- silicon tetrachloride [I-43m, cubic], external pressure of 1 GPa: r²SCAN+D4 atomic volume 29 Å³ per atom
- Ni7AgIn4 [Imm2, orthorhombic], external pressure of 7.5 GPa: DFT (r2SCAN) electronic density of states near the Fermi level (within about 0.4 eV) 0.622 states/eV per atom
- ZnNi3S4 [P-43m, cubic]: DFT (r2SCAN) electronic density of states near the Fermi level (within about 0.2 eV) 0.815 states/eV per atom, G_VRH 26.01 GPa, Young's modulus (Voigt–Reuss–Hill average) 66.91 GPa, C11 88.38 GPa, C12 33.98 GPa, C44 25.25 GPa
- RhCo2Ni8 [C2/m, monoclinic], biaxially strained by -0.8% in the (010) plane: DFT (PBEsol) longest Ni bond length in the first coordination shell 2.525 Å, ε_⊥ (normal to the (010) plane) 0.935 %
- Mn3FeB3C [Pm, monoclinic], biaxially strained by +0.8% in the (001) plane: DFT (r2SCAN) magnetization M 1.1 μ_B/atom
- V4Mn5O12 [C2/c, monoclinic]: hybrid DFT (HSE06) (remark: doubtful) calculated bandgap energy 0.5 eV
- Ta6InBi [Pm-3]: v2-sregTM electronic density of states near the Fermi level (within about 0.2 eV) 1.180 states/eV per atom
- K4InBrCl4 [Cm, monoclinic], +2.4% equibiaxial strain in (001), other strain components zero: AM05 (remark: doubtful) CBM effective mass 0.68 m₀
- cubic potassium hexabromotellurate, uniaxial [001] strain of -1%: hybrid DFT (HSE06) atomic volume 36 Å³ per atom [measured: unstrained K2TeBr6 (Fm-3m): volume 34.47 Å³/atom (diffraction)]
- cobalt [P4_132, cubic], biaxially strained by -1.2% in the (001) plane: DFT (r2SCAN) magnetization M 1.8 μ_B/atom [measured: unstrained Co (phase not stated): saturation moment per atom 1.72 μB (at absolute zero)]
- PtSiGe [P4_2/mmc, tetragonal]: DFT (r2SCAN) electronic density of states near the Fermi level (within about 0.4 eV) 0.306 states/eV per atom
- manganese carbodiimide [R-3m, rhombohedral]: DFT (PBEsol) highest spin moment of any atom 4.218 Bohr magnetons
- Ti2PtPdGa2 [P-6m2]: hybrid DFT (HSE06) electronic density of states near the Fermi level (within about 0.2 eV) 0.429 states/eV per atom
- Ta8NiC4S8 [R-3m, rhombohedral], biaxially strained by -0.5% in the (0001) plane: PET-OMat-S (machine-learned potential) ΔE vs. the undeformed cell 0.743 meV atom⁻¹, avg. in-plane stress (+ = tension) -1.577 GPa
- Ba2CuFeO3S [P4/nmm, tetragonal], biaxially strained by -3.6% in the (100) plane: PBEsol+DMFT maximum dynamically screened moment of a d shell in the paramagnetic state 4.664 Bohr magnetons, maximum instantaneous local moment of a d shell 4.695 Bohr magnetons
- HfZrTa6Ge4 [Amm2, orthorhombic]: DFT (PBEsol) lowest zone-center optical phonon frequency (negative if imaginary) -45.97 cm-1